| crystal | symmetry | case | theory | remark | result | lab value |
|---|---|---|---|---|---|---|
| Na3AsS4 | P-421c | (001) surface, 18.0 Å film | PBE | - | ionization energy 5.91 eV | - |
| Cd1 Fe4 Ge1 O8 | No. 216 | - | MACE-MPA-0 (machine-learned potential) | - | volume 11.8 Å³/atom | - |
| KNi2Se2 | I4/mmm | neutral Ni vacancy, 25-atom cell | PBEsol | doubtful: the average over energy may be far from the value at the Fermi level itself, and can even change the other way | density of states within about 0.4 eV of the Fermi level 1.046 states/eV per atom | - |
| Mo1 N3 Ta1 W1 | No. 146 | neutral interstitial C atom (C$_{\mathrm{i}}$), periodic cell with 24 atoms | PBE | - | density of states within about 0.4 eV of the Fermi level 0.413 states/eV per atom | - |
| L12 TiPt$_{3}$(111) surface | - | 11.3 Å thick layer | PBE | - | work function 5.21 eV | work function = 5.02 eV (single crystal, (111) face, ultraviolet photoelectron spectroscopy) |
| Hg2 S5 Zn3(11$\bar{2}$0) surface | No. 160 | 7.8 Å thick layer | PBEsol | - | surface energy 0.30 J/m2 | - |
| Cu1 Rh2 S4 | No. 141 | neutral vacant Cu site (Vac$_{\mathrm{Cu}}$), periodic cell with 28 atoms | PBEsol | - | density of states within about 0.4 eV of the Fermi level 0.567 states/eV per atom | - |
| Br1 H1 Sr1(100) surface | No. 129 | 8.4 Å thick layer | PBEsol | - | ionization energy 5.24 eV | - |
| Ti6TaNbSi8 | Cmmm | - | WC | - | density of states within about 0.4 eV of the Fermi level 0.589 states/eV per atom | - |
| Hf3 N4 Zr3 | No. 8 | O incorporated on the N sublattice (O$_{\mathrm{N}}$) (site 4 of 4), 12.5% O doping | PBEsol | - | density of states within about 0.4 eV of the Fermi level 0.458 states/eV per atom | - |
| CsNiCl3 | P63/mmc | - | LDA | doubtful: it includes the strain energy of another functional's geometry | energy of formation -1.37 eV/atom | - |
| C1 Sn1 | No. 119 | -1.5% biaxial strain in the (001) plane | RPBE+D3 | - | calculated widest gap near the Fermi level 0.828 eV; calculated gap between filled and empty levels 0.828 eV | - |
| Mo3 Ta2(010) surface | No. 69 | 9.2 Å thick layer | PBE | - | surface energy 2.58 J/m2 | - |
| Ge1 N2 Zn1(11$\bar{2}$0) surface | No. 160 | 8.0 Å thick layer | LDA | - | ionization energy 5.78 eV | - |
| As2 Ga3 In1 N2 | No. 6 | - | PBEsol | - | density of states within about 0.4 eV of the Fermi level 0.115 states/eV per atom; energy of mixing from In2NAs and Ga2NAs in the Pmc21 structure 45 meV/atom | - |
| AuAlTe2 | P3m1 | (11-20) surface, 4.4 Å film | r²SCAN | - | electron affinity 3.52 eV | - |
| VPt3 | Pm-3m | neutral H interstitial, 32-atom cell | PBEsol | - | density of states within about 0.4 eV of the Fermi level 1.016 states/eV per atom; spin polarisation near the Fermi level 68.69 %; net spin moment of the cell 10.6 μB; largest spin moment on one atom 1.547 μB | - |
| ferroelectric orthorhombic HfO$_{2}$(100) surface | - | 5.2 Å thick layer | PBE | doubtful: it includes the strain energy of another functional's geometry | surface energy 1.13 J/m2 | - |
| Be2Cd2HgTe5 | Cm | As substituting for Te (next to 1 Cd and 3 Hg), 1 in 15 | vdW-DF2 | doubtful: the moment doesn't fit the electron count, so bands are partly filled on this k-mesh | net spin moment of the cell 0.529 μB; largest spin moment on one atom 0.105 μB | - |
| Mo2 Nb1 S3 Se3 | No. 8 | freestanding sheet, N = 2 layers | PBE+D3(BJ) | - | mean distance to the nearest neighbour 2.450 Å; height between the outermost atoms 9.576 Å; mean spacing of the layers 6.078 Å | - |
| Bi1 Ga1 O3 | No. 161 | - | MACE-MPA-0 (machine-learned potential) | - | energy of formation -1.66 eV/atom | - |
| o-SiP | - | - | PET-OMat-S (machine-learned potential) | doubtful: it includes the strain energy of another functional's geometry | energy of formation -0.16 eV/atom | formation enthalpy = -62 kJ/mol (298 K, relative to white phosphorus) |
| In2 Mg1 N4 Ti1(11$\bar{2}$0) surface | No. 187 | 8.8 Å thick layer | PET-OMat-S (machine-learned potential) | - | surface energy 1.23 J/m2 | - |
| C1 Hf4 N3 | No. 65 | Zr incorporated on the Hf sublattice (Zr$_{\mathrm{Hf}}$) (next to 2 C and 4 N), 12.5% Zr doping | PBEsol | - | density of states within about 0.4 eV of the Fermi level 0.254 states/eV per atom | - |
| B2 NiAl | Pm-3m | - | PW91 | - | density of states within about 0.2 eV of the Fermi level 0.407 states/eV per atom; mean Fermi velocity 7.457 10⁵ m/s | - |
| Al2 Cd1 Mg1 Sc4 | No. 166 | - | r²SCAN | - | density of states within about 0.4 eV of the Fermi level 0.645 states/eV per atom | - |
| Cd1 Se3 Te2 Zn4 | No. 160 | - | PBEsol | - | elastic constant C44 19.03 GPa | - |
| Bi1 Sb1 Te3 | No. 11 | - | PBE+D3(BJ) | doubtful: the gap is so narrow that the bands may be crossed or inverted | calculated smallest direct gap 0.074 eV | - |
| S1 Te1 Ti1 | - | freestanding sheet | HSE06 | - | calculated band gap 0.67 eV | - |
| La2C2IBr | - | sheet | r²SCAN | - | work function 4.64 eV | - |
| Mo3 Sn1 | - | (0001)-oriented film, thickness ≈ 9 Å | LDA | - | density of states within about 0.2 eV of the Fermi level 0.478 states/eV per atom | - |
| Al6 N8 Si1 Zn1 | No. 6 | neutral vacant Al site (Vac$_{\mathrm{Al}}$) (site 1 of 4), periodic cell with 32 atoms | PBE | - | net spin moment of the cell 3 μB; largest spin moment on one atom 0.531 μB | - |